DFT results

Within DFT (PBEsol), SrCaF₄ (P4/nmm) is found to have a computed minimum vertical band gap of 6.998 eV.

Within DFT (PBE), a nanosheet of Bi₂AlSbTe₆ is found to have a computed minimum vertical band gap of 0.881 eV.

Measurements on unstrained LaCuOSe (P4/nmm) find a band gap of 2.82 eV. lanthanum copper oxyselenide (P4/nmm) (under uniaxial strain of +1% in the [100] direction) was studied in hybrid DFT (HSE06), where its computed minimum vertical band gap equals 2.657 eV.

Pb₂Hg₃SeTe₄ (Imm2) (+1.2% shear deformation between [001] and [100]) was studied in DFT (PBEsol), where its computed minimum vertical band gap equals 0.611 eV.

Within DFT (r2SCAN), Lu₂ScAlO₆ (I4/m) (pressure: 8 GPa) is found to have a computed minimum vertical band gap of 4.111 eV.

antifluorite rubidium telluride was studied in r²SCAN+rVV10, where its computed minimum vertical band gap equals 2.426 eV.

Pb₂TiSnO₆ (P4mm) ((001) plane strained biaxially by -1%) was studied in DFT (PBEsol), where its computed minimum vertical band gap equals 2.233 eV.

ScAl2BN4 (P3m1) was studied in hybrid DFT (HSE06), where its computed minimum vertical band gap equals 3.492 eV.

Experiment gives Ga2O3 (R-3c) a smallest direct gap of 5.32 eV (corundum). α-gallium oxide (R3̄c) was studied in revTPSS, where its computed minimum vertical band gap equals 3.064 eV.

HfSn₄S₁₀ (P3̄m1) was studied in PBE+D3(BJ), where its computed minimum vertical band gap equals 1.544 eV.

Ag₅Cl₃I₂ (Immm) (+3% (001) biaxial strain, out-of-plane dimension fixed) was studied in HSE06@PBE, where its computed minimum vertical band gap equals 1.853 eV.

Within GW (G₀W₀@PBE), CsNaF2 (R-3m) is found to have a computed minimum vertical band gap of 8.623 eV.

A nanosheet of Sn₂S₃Se was studied in DFT (r2SCAN), where its computed minimum vertical band gap equals 1.477 eV.

Tl₃VSe₄ (I4̄3m) was studied in GW (G₀W₀@PBE), where its computed minimum vertical band gap equals 2.613 eV.

Within HSE06@PBE, Mg3NAs (Pnma) is found to have a computed minimum vertical band gap of 2.319 eV.

Li₄TaBiNb₂O₁₂ (R3) was studied in optB88-vdW, where its computed minimum vertical band gap equals 2.100 eV.